Simulation summary

rhombohedral LiBaB9O15 (R-3c, #167)
functional: r²SCAN+D3
calculated minimum vertical gap between the valence and conduction bands: 6.26 eV

tetragonal Eu2ZnGe2OS6 (P-421m, #113)
functional: PBE0
calculated minimum vertical gap between the valence and conduction bands: 2.74 eV
experiment: band gap 2.35 eV (powder, diffuse reflectance)